Sc2ZrNiCu2Al3 in Amm2, +1.5% biaxial strain in the (100) plane / DFT (r2SCAN) / V/N 16.3 A^3/atom
TiSn2Pt2Se10 in C2/m, at 1.5 GPa / r2SCAN+D3(BJ) / V/N 22.7 A^3/atom
ordered Mg₀.₂Zn₀.₈O in No. 71, -1% biaxial strain in the (001) plane / MACE-MPA-0+D3(BJ) (machine-learned potential) / V/N 9.7 A^3/atom
C₁₄H₁₆Ag₂N₆O₈ in No. 2, at 4 GPa / DFT (LDA) / V/N 8.1 A^3/atom [measured: C14H16Ag2N6O8 (P-1) at ambient pressure: volume 9.93 Å³/atom (173 K, diffraction)]
La4CuO7 in C2/m / PET-OMat-S (machine-learned potential) / V/N 15.4 A^3/atom
Ta3Pd in Cmmm, at 8 GPa / DFT (LDA) / V/N 15.8 A^3/atom
MnAl in Pm-3m, +0.75% uniaxial strain along [111] / CHGNet 0.3.0 (machine-learned potential) / V/N 12.9 A^3/atom
P4SeO7 in P-1 / MACE-MPA-0+D3(BJ) (machine-learned potential) / V/N 16.0 A^3/atom
LiScTi₂O₆ in No. 146 / DFT-PBEsol / V/N 10.3 A^3/atom
Ag₂HgGeSeTe₃ in No. 39, Cm order with 42% unlike pairs / PET-OMat-S (machine-learned potential) / V/N 31.8 A^3/atom
Ca₂In in No. 63, at 4.5 GPa / hybrid DFT (HSE06) (remark: doubtful: the cell's symmetry or starting geometry may have kept it from a lower structure) / V/N 29.0 A^3/atom [measured: Ca2In (Pnma) at ambient pressure: volume 32.53 Å³/atom (diffraction)]
gallium in No. 205 / DFT-PBEsol / V/N 18.2 A^3/atom [measured: Ga (Cmcm): volume 18.68 Å³/atom (257 K, diffraction)]
GdMoO₄ in No. 141 / DFT-PBEsol / V/N 14.6 A^3/atom
ordered Cs₁.₅K₁.₅Bi in No. 156 / DFT-PBEsol / V/N 49.2 A^3/atom
Mg₄Zn₃Se₅Te₂ in No. 160 / SevenNet-l3i5 (machine-learned potential) / V/N 21.7 A^3/atom
LaGaH₆ in No. 166 / r2SCAN+rVV10 / V/N 9.3 A^3/atom
L12 PuAl₃, +1.5% biaxial strain in the (001) plane / rVV10 / V/N 19.8 A^3/atom
Na₆GeSO₈ in No. 141 / DFT (r2SCAN) / V/N 14.6 A^3/atom
AgCo3Al4 in P4/mmm / DFT (r2SCAN) / V/N 12.5 A^3/atom
Sc₂NbB₆ in No. 191 / rSCAN / V/N 9.6 A^3/atom
Ga₂B₂N₃As in No. 156 / DFT (LDA) / V/N 12.1 A^3/atom
Mn₆SSe₄Te in No. 156 / DFT-PBEsol / V/N 24.9 A^3/atom
VCo₃ in No. 194 / MACE-MPA-0 (machine-learned potential) / V/N 11.0 A^3/atom [measured: VCo3 (P6/mmm): volume 11.21 Å³/atom (diffraction)]
Y₃P₂Bi in No. 164 / DFT-PBEsol / V/N 24.4 A^3/atom